Calculated properties

DFT-PBEsol predicts that Na3GaP2O8 in C2/m has a mean atomic volume of 11.1 Å³/atom. In experiments on Na3GaP2O8 (P-1), the volume is 12.20 Å³/atom (293 K, diffraction). DFT-HSE06 gives cadmium(II) selenide in #136 a calculated bandgap energy of 1.67 eV. Experiment gives CdSe (hexagonal, P63mc) a band gap of 1.74 eV.